First-principles data

We ran DFT-PBEsol on PdCu2Si (P4/mmm) and found that its volume is 12.4 Å³/atom.

When MnFe₄Co₂Ni (I4/mmm, #139) is calculated with DFT-PBEsol, the heat of formation is 0.07 eV/atom.

When Ni₃Pt₄Cu (P4/mmm, #123) (at 5 gigapascals) is calculated with hybrid DFT (HSE06), the mean density of states in a window of roughly ±0.2 eV centred on EF is 0.337 states/eV per atom, the spin polarization around the Fermi energy is -30.61 % and the largest atomic spin magnetic moment is 1.311 μB.

We ran DFT-PBEsol on ScB₄N₅ (I4̄, #82) and found that its bulk modulus K is 300 GPa.

When PbZnSe₂ (I4̄2d, #122) is calculated with PBE0, the calculated minimum direct band gap is 2.514 eV.

When SrPtCuGa₂ (P4/nmm, #129) (+1.5% equibiaxial strain in (001)) is calculated with r²SCAN+D3(BJ)-ATM (remark: doubtful), the mean density of states in a window of roughly ±0.2 eV centred on EF is 0.449 states/eV per atom.

When C₁₂H₂₀CoN₂O₁₂ (C2/m, #12) is calculated with HLE16, the largest atomic spin magnetic moment is 2.696 μB.

When Co₃Si (P6₃/mmc, #194) (uniaxial strain ε = +3% along [0001]) is calculated with DFT (r2SCAN), the lattice parameter along the a axis is 4.861 angstrom, the c-axis length is 4.026 angstrom, the density is 8.258 g/cm^3, the average distance from each atom to its closest neighbor is 2.425 angstrom, the shortest Si–neighbor distance in the first coordination shell is 2.431 angstrom and the longest center-to-vertex distance in the Si coordination polyhedron is 2.456 angstrom. Measurements on unstrained Co3Si (P63/mmc) find a = 4.98, c = 4.07 Å (powder).